r²SCAN run on Sc5Ge2(111) (C2/c, no. 15) finished: workfunction = 2.95 eV
r²SCAN run on CaGaO(BO3) (Ccc2, no. 37) finished: elastic shear modulus = 27 GPa, Young's modulus of elasticity = 74 GPa
derived from AMSET without the carriers' screening of phonons (r²SCAN's bands fitted to HSE06's, with spin-orbit coupling), and from the phonons' Boltzmann equation (r²SCAN) run on pyrochlore In2Ge2O7 finished: figure of merit zT at 900 K and optimal electron doping, with κl scaled from its 300 K value = 0.138
r²SCAN run on Ti4SnC3 (P6_3/mmc, no. 194) finished: ΔEf = -0.91 eV per atom
r²SCANh run on Magnéli phase V4O7 finished: total magnetic moment per atom = 0.55 Bohr magnetons per atom
r²SCAN+rVV10 run on La3AgO(021) (Cmcm, no. 63) finished: specific surface energy = 0.99 J/m²
r²SCAN+U run on BiFeO4 (I41md) finished: calculated direct band gap = 0.26 eV
r²SCAN run on Ba2CoTeO6 (P-3m1, no. 164) finished: volume magnetization μ0M = 0.00 T
r²SCAN run on Li8SrAl4(110) (I4/mmm, no. 139) finished: specific surface energy = 0.71 J/m²
r²SCAN run on Y2GeAs (Cmcm), (111) surface finished: specific surface energy = 0.84 J/m²
r²SCAN run on Hf2O(120) (Pnnm, no. 58) finished: workfunction = 3.76 eV
r²SCAN run on GdCuS2 (P2_1/c, no. 14) finished: average volume per atom = 18.9 Å3/atom; vs experimental value: volume = 18.79 Å³/atom (diffraction)